Calculated properties

B4NP2Sb (P3m1, no. 156)
functional: PBEsol
calculated VBM–CBM gap: 0.00 eV

ordered Mg0.25Cd0.75O (Cmmm, no. 65)
functional: r²SCAN
calculated VBM–CBM gap: 0.51 eV

ThNF (thorium nitride fluoride) (R-3m, no. 166)
functional: DD-RSH-CAM
calculated VBM–CBM gap: 3.97 eV
experiment: band gap = 3.0 eV (approximate experimental value)

iron manganese boride (Fe3MnB2) (Fmm2, no. 42)
functional: HSE06
calculated VBM–CBM gap: 0.00 eV

MgRuIn intermetallic (Pmmm, no. 47)
functional: LDA
calculated VBM–CBM gap: 0.00 eV

TiAuAgLi2S4 (I222, no. 23)
functional: HSE06
calculated VBM–CBM gap: 2.16 eV

ZrSnPtSe6 (Cm)
functional: rVV10
calculated VBM–CBM gap: 0.43 eV

lithium tantalum niobium oxide (Li2TaNbO6) (R3, no. 146)
functional: HSE06@PBE
calculated VBM–CBM gap: 5.46 eV

Rh2As (Fm-3m)
functional: PBEsol+DMFT
calculated VBM–CBM gap: 0.00 eV

β-gallium selenide (P6_3/mmc, no. 194), -1% biaxial strain in the (10-10) plane
functional: DD-RSH-CAM
calculated VBM–CBM gap: 2.23 eV
experiment: unstrained GaSe (hexagonal, P63/mmc): band gap = 2.09 eV

B31 nickel monosilicide, +4.5% biaxial strain in the (001) plane
functional: HSE06
calculated VBM–CBM gap: 0.00 eV
experiment: unstrained NiSi (Pnma): band gap = 0 eV (metallic, no gap)

GeSi2 (Imma, no. 74), at 4 GPa
functional: HSE06
calculated VBM–CBM gap: 0.99 eV

ZrTe (P4/nmm), -1.2% biaxial strain in the (001) plane
functional: LDA
calculated VBM–CBM gap: 0.00 eV

TaV3Pd4 intermetallic (I4mm, no. 107)
functional: LDA
calculated VBM–CBM gap: 0.00 eV

rhombohedral potassium niobate, +1.6% biaxial strain in the (11-20) plane
functional: GLLB-SC
calculated VBM–CBM gap: 4.57 eV

ordered PbGe0.4Si0.6 (Imm2, no. 44)
functional: rSCAN
calculated VBM–CBM gap: 0.00 eV

ordered Zn0.5Hg0.5O (C2/c, no. 15), -1.5% biaxial strain in the (001) plane
functional: LDA
calculated VBM–CBM gap: 0.88 eV

Ge2Bi2O5 (P-3m1, no. 164)
functional: LDA
calculated VBM–CBM gap: 0.00 eV

Al5NAs4 (Imm2, no. 44)
functional: r²SCAN
calculated VBM–CBM gap: 0.33 eV

thallium vanadium bromide (TlVBr6) (C2/m, no. 12)
functional: HSE06
remark: doubtful: it relaxed to a cell whose proportions differ from the given one's by over 8%
calculated VBM–CBM gap: 1.10 eV

NbHfSrBaO6 (F-43m, no. 216)
functional: SCAN
calculated VBM–CBM gap: 0.00 eV

nickel vanadium telluride (NiV2Te4) (C2/m, no. 12)
functional: HSE12
calculated VBM–CBM gap: 0.00 eV

HgZn4STe4 (R3m), +1% uniaxial strain along [1-100], other dimensions held
functional: r2SCAN50+SOC
calculated VBM–CBM gap: 2.67 eV

BaCo2Sb2 (Fmmm)
functional: HSE06
calculated VBM–CBM gap: 0.00 eV

BiSbAlS4Br (Cm, no. 8), -1.6% biaxial strain in the (001) plane
functional: LDA
calculated VBM–CBM gap: 1.36 eV

zirconium tungsten sulfide (ZrWS4) (P2/m, no. 10)
functional: r2SCAN+D3(BJ)
calculated VBM–CBM gap: 0.00 eV

AgIr7 intermetallic (P4/mmm, no. 123), -0.5% biaxial strain in the (110) plane
functional: PBEsol
calculated VBM–CBM gap: 0.00 eV

Ni6Au3Zn2Cu intermetallic (C2/m, no. 12)
functional: HISS
remark: doubtful: the cell isn't fully relaxed
calculated VBM–CBM gap: 0.00 eV

InAgSTe (I2_12_12_1, no. 24)
functional: HISS
calculated VBM–CBM gap: 1.52 eV

Cu2SiO3 (Cmc2_1, no. 36), -1.6% biaxial strain in the (100) plane
functional: HSE06+D3(BJ)
calculated VBM–CBM gap: 2.91 eV

V6RuMo intermetallic (P4/mmm, no. 123)
functional: rMS-RPBEl
calculated VBM–CBM gap: 0.00 eV

ordered Sn0.25Si0.75 (P-4m2, no. 115), at 2 GPa
functional: r²SCAN
calculated VBM–CBM gap: 0.34 eV